Compound	Space group	System	Theory	Result	measured
Ge3SiC	Ima2	-	r²SCAN	unit cell dimension a 3.743 Å; unit cell dimension b 5.092 Å; c-axis length 18.80 Å; ρ 4.784 g cm⁻³; average nearest-neighbor distance 2.119 Å	-
W3Pt	Pm-3n	-	r²SCAN	unit cell dimension a 5.014 Å; ρ 19.67 g cm⁻³; average nearest-neighbor distance 2.581 Å; distance from platinum to the closest atom in its first coordination shell 2.803 Å; longest Pt–X distance (X = first-shell neighbor) 2.803 Å	-
AuNi2InSn4	P-3m1	-0.5% biaxial strain in the (11-20) plane	r²SCAN	unit cell dimension a 4.228 Å; c-axis length 10.58 Å; ρ 9.125 g cm⁻³; average nearest-neighbor distance 2.634 Å; distance from indium to the closest atom in its first coordination shell 2.648 Å; longest In–X distance (X = first-shell neighbor) 2.648 Å	-
beta-TeO3	-	-	HSE	unit cell dimension a 4.959 Å; c-axis length 13.01 Å; ρ 6.317 g cm⁻³; average nearest-neighbor distance 1.905 Å; distance from oxygen to the closest atom in its first coordination shell 1.905 Å; longest O–X distance (X = first-shell neighbor) 1.905 Å	a = 4.901, c = 13.03 Å (powder X-ray diffraction), density 5.1 g/cm³
Mg4CdZnS6	P2/m	at 4 GPa	HSE	unit cell dimension a 6.315 Å; unit cell dimension b 3.641 Å; c-axis length 8.905 Å; ρ 3.791 g cm⁻³; average nearest-neighbor distance 2.555 Å; distance from magnesium to the closest atom in its first coordination shell 2.536 Å	-
Sr2ZnPBi	Cmc2_1	at 4 GPa	r²SCAN	unit cell dimension a 4.361 Å; unit cell dimension b 15.88 Å; c-axis length 7.755 Å; ρ 5.944 g cm⁻³; average nearest-neighbor distance 2.742 Å; distance from bismuth to the closest atom in its first coordination shell 2.937 Å	-
SmAsSe	P4/nmm	-	GGA-PBEsol	unit cell dimension a 3.960 Å; c-axis length 8.577 Å; ρ 7.512 g cm⁻³; average nearest-neighbor distance 2.853 Å; distance from samarium to the closest atom in its first coordination shell 2.880 Å; longest Sm–X distance (X = first-shell neighbor) 3.144 Å	-
C5H4N2O3S2	P-1	-3.6% biaxial strain in the (001) plane	r²SCAN+D3(BJ)	unit cell dimension a 5.566 Å; unit cell dimension b 7.085 Å; c-axis length 9.357 Å; ρ 2.006 g cm⁻³; average nearest-neighbor distance 1.232 Å; distance from sulfur to the closest atom in its first coordination shell 1.735 Å	C5H4N2O3S2 (P-1): a = 5.833, b = 7.459, c = 9.197 Å (293 K, X-ray diffraction, on the paper's own axes)
Zr10CrW	P-1	+1.6% biaxial strain in the (001) plane	r²SCAN	unit cell dimension a 5.881 Å; unit cell dimension b 6.894 Å; c-axis length 7.624 Å; ρ 7.263 g cm⁻³; average nearest-neighbor distance 2.847 Å; distance from zirconium to the closest atom in its first coordination shell 2.741 Å	-
ZrV2Te4	Cm	-	r²SCAN	unit cell dimension a 14.59 Å; unit cell dimension b 4.046 Å; c-axis length 7.020 Å; ρ 6.358 g cm⁻³; average nearest-neighbor distance 2.811 Å; conventional unit cell angle β 117.5 degrees	-
SiGe2	C222_1	-	r²SCAN	unit cell dimension a 8.273 Å; unit cell dimension b 8.304 Å; c-axis length 6.959 Å; ρ 4.817 g cm⁻³; average nearest-neighbor distance 2.428 Å	-
PtCo2PdNi4	Pmmm	-	GGA-PBEsol	unit cell dimension a 3.587 Å; unit cell dimension b 3.608 Å; c-axis length 7.179 Å; ρ 11.69 g cm⁻³; average nearest-neighbor distance 2.537 Å; distance from nickel to the closest atom in its first coordination shell 2.536 Å	-
WTiSi2	Pmn2_1	-3.6% biaxial strain in the (010) plane	r²SCAN	unit cell dimension a 3.839 Å; unit cell dimension b 6.263 Å; c-axis length 4.641 Å; ρ 8.568 g cm⁻³; average nearest-neighbor distance 2.431 Å; distance from tungsten to the closest atom in its first coordination shell 2.434 Å	-
La2PtAs2	P6_3/mmc	-1.5% biaxial strain in the (0001) plane	r²SCAN	unit cell dimension a 4.309 Å; c-axis length 15.54 Å; ρ 8.273 g cm⁻³; average nearest-neighbor distance 2.846 Å; distance from lanthanum to the closest atom in its first coordination shell 3.084 Å; longest La–X distance (X = first-shell neighbor) 3.232 Å	-
Ni3Cu3Ga2	Pmmm	-	r²SCAN	unit cell dimension a 3.616 Å; unit cell dimension b 3.683 Å; c-axis length 6.911 Å; ρ 9.133 g cm⁻³; average nearest-neighbor distance 2.490 Å	-
MnFeSe2	P-4m2	-	r²SCAN+D3(BJ)	unit cell dimension a 3.550 Å; c-axis length 5.856 Å; ρ 6.045 g cm⁻³; average nearest-neighbor distance 2.397 Å; distance from manganese to the closest atom in its first coordination shell 2.397 Å; longest Mn–X distance (X = first-shell neighbor) 2.511 Å	-
Ta2SnS6	C2/m	-	rVV10	unit cell dimension a 16.00 Å; unit cell dimension b 3.549 Å; c-axis length 7.600 Å; ρ 5.257 g cm⁻³; average nearest-neighbor distance 2.449 Å	-
In6N5As	P31m	-0.8% uniaxial strain along [11-20]	r²SCAN	unit cell dimension a 6.358 Å; c-axis length 5.946 Å; ρ 6.691 g cm⁻³; average nearest-neighbor distance 2.199 Å; distance from arsenic to the closest atom in its first coordination shell 2.560 Å; longest As–X distance (X = first-shell neighbor) 2.606 Å	-
Ni3GeSe4	Fmm2	-	r²SCAN	unit cell dimension a 7.624 Å; unit cell dimension b 7.639 Å; c-axis length 10.83 Å; ρ 5.946 g cm⁻³; average nearest-neighbor distance 2.320 Å	-
Al2Zr2TeSe	P4mm	-	r²SCAN	unit cell dimension a 4.557 Å; c-axis length 6.355 Å; ρ 5.573 g cm⁻³; average nearest-neighbor distance 2.681 Å; distance from selenium to the closest atom in its first coordination shell 2.542 Å; longest Se–X distance (X = first-shell neighbor) 3.225 Å	-
Rb2AgRuF6	Fm-3m	-	r²SCAN	unit cell dimension a 8.729 Å; ρ 4.932 g cm⁻³; average nearest-neighbor distance 2.260 Å	-
SiS	Cmc2_1	+2.25% uniaxial strain along [100]	rVV10	unit cell dimension a 3.433 Å; unit cell dimension b 13.21 Å; c-axis length 3.973 Å; ρ 2.217 g cm⁻³; average nearest-neighbor distance 2.195 Å; distance from sulfur to the closest atom in its first coordination shell 2.195 Å	unstrained SiS (phase not stated): density 1.85 g/cm³
Ba5As3	P6_3/mcm	+4.5% biaxial strain in the (0001) plane	r²SCAN	unit cell dimension a 9.937 Å; c-axis length 7.385 Å; ρ 4.793 g cm⁻³; average nearest-neighbor distance 3.440 Å; distance from arsenic to the closest atom in its first coordination shell 3.386 Å; longest As–X distance (X = first-shell neighbor) 3.602 Å	-
Ta5Mn4Fe	P4/mmm	at 16 GPa	r²SCAN	unit cell dimension a 2.994 Å; c-axis length 14.92 Å; ρ 14.65 g cm⁻³; average nearest-neighbor distance 2.586 Å; Fe-site bond length averaged over the 8 nearest neighbours 2.592 Å	-
CoCuAl	I4mm	at 8 GPa	r²SCAN	unit cell dimension a 2.801 Å; c-axis length 8.482 Å; ρ 7.457 g cm⁻³; average nearest-neighbor distance 2.403 Å; Al-site bond length averaged over the 14 nearest neighbours 2.593 Å	-
MoZr3Se6Te2	P3m1	at 4.5 GPa	r²SCAN+rVV10	unit cell dimension a 3.653 Å; c-axis length 24.01 Å; ρ 6.574 g cm⁻³; average nearest-neighbor distance 2.660 Å; Mo-site bond length averaged over the 6 nearest neighbours 2.658 Å	-
Mn14CrCo	P4/mmm	-	r²SCAN	unit cell dimension a 4.923 Å; c-axis length 6.918 Å; ρ 8.715 g cm⁻³; average nearest-neighbor distance 2.444 Å; distance from chromium to the closest atom in its first coordination shell 2.462 Å; longest Cr–X distance (X = first-shell neighbor) 2.472 Å	-
HfMo3N4	C2/m	-	r²SCAN	unit cell dimension a 12.40 Å; unit cell dimension b 2.937 Å; c-axis length 5.007 Å; ρ 10.35 g cm⁻³; average nearest-neighbor distance 2.171 Å; conventional unit cell angle β 113.3 degrees	-
AuAgCl6	P312	at 1 GPa	HSE	unit cell dimension a 6.147 Å; c-axis length 5.841 Å; ρ 4.496 g cm⁻³; average nearest-neighbor distance 2.377 Å; distance from silver to the closest atom in its first coordination shell 2.682 Å; longest Ag–X distance (X = first-shell neighbor) 2.682 Å	-
C18H24N2O4	P-1	at 2 GPa	HSE06+D3	unit cell dimension a 4.841 Å; unit cell dimension b 6.673 Å; c-axis length 11.65 Å; ρ 1.491 g cm⁻³; average nearest-neighbor distance 1.125 Å; distance from oxygen to the closest atom in its first coordination shell 1.015 Å	C18H24N2O4 (P-1): a = 5.226, b = 6.893, c = 12.162 Å (single crystal, 93 K, single-crystal X-ray diffraction, on the paper's own axes)
Cd2Hg4S3Se3	P3m1	+2.4% biaxial strain in the (0001) plane	r²SCAN	unit cell dimension a 4.380 Å; c-axis length 20.49 Å; ρ 6.634 g cm⁻³; average nearest-neighbor distance 2.609 Å; distance from mercury to the closest atom in its first coordination shell 2.586 Å; longest Hg–X distance (X = first-shell neighbor) 2.696 Å	-
TiPtSi2	Pmmm	-2% uniaxial strain along [010]	r²SCAN	unit cell dimension a 3.542 Å; unit cell dimension b 3.726 Å; c-axis length 4.292 Å; ρ 8.768 g cm⁻³; average nearest-neighbor distance 2.571 Å; distance from titanium to the closest atom in its first coordination shell 2.571 Å	-